Simulation summary

triclinic Cd6Cs6Te11 (P1, no. 1) by r²SCAN+rVV10 → volume 40 Å³/atom
monoclinic Ag4CdSi2Te7 (C2, no. 5) by r2SCAN → volume 31 Å³/atom
orthorhombic PtW (Pmma, no. 51) by r²SCAN+rVV10 → volume 15 Å³/atom
monoclinic Pd5Te2 (C2/m, no. 12) by r2SCAN → volume 18 Å³/atom
trigonal Al8Li63N8 (P3m1, no. 156) by r2SCAN → volume 19 Å³/atom
trigonal CaO2Zn (P3m1, no. 156) by r2SCAN → volume 13 Å³/atom
monoclinic AgMo9NaSe11Tl2 (Cc, no. 9) by HSE06 → volume 22 Å³/atom
rhombohedral Al2Ga6Mg2Ni9 (R-3m, no. 166) by r2SCAN → volume 13 Å³/atom
tetragonal Ag2BaSn2 (I4/mmm, no. 139) by r2SCAN → volume 27 Å³/atom [lab value: volume = 26.26 Å³/atom (diffraction)]
tetragonal AuBTe2 (I-42d, no. 122) by HSE06+D3 → volume 23 Å³/atom
orthorhombic hafnium carbodiimide (Fddd, no. 70) by r²SCAN+rVV10 → volume 10 Å³/atom
cubic Cu7Ti (Fm-3m, no. 225) by r2SCAN → volume 12 Å³/atom
cubic RuSeTe (P2_13, no. 198) by HSE06 → volume 20 Å³/atom
tetragonal CdCuS2Tl (I-4m2, no. 119) by r2SCAN → volume 22 Å³/atom
cubic LiS4Sb4Se4 (F-43m, no. 216) by r²SCAN+rVV10 → volume 24 Å³/atom
monoclinic CaKO8ReW (P2/c, no. 13) by r2SCAN → volume 14 Å³/atom
trigonal barium cuprate (P3_121, no. 152) by r²SCAN+U → volume 16 Å³/atom
tetragonal Au5Mg4Ta2W (P4/mmm, no. 123) by PBEsol → volume 17 Å³/atom
trigonal AuIn3Li2Pd2Ti3 (P3m1, no. 156) by HSEsol → volume 17 Å³/atom
rhombohedral Br6GeHf (R3, no. 146) by r2SCAN → volume 33 Å³/atom
NZP-type calcium zirconium phosphate by r2SCAN → volume 15 Å³/atom
Ra4PdPt4Cd (C2/m) by PBEsol → volume 27 Å³/atom
trigonal Be12Bi28Ta5 (P3m1, no. 156) by r2SCAN → volume 27 Å³/atom
monoclinic thorium tellurite (P2_1/c, no. 14) by r²SCAN+rVV10 → volume 16 Å³/atom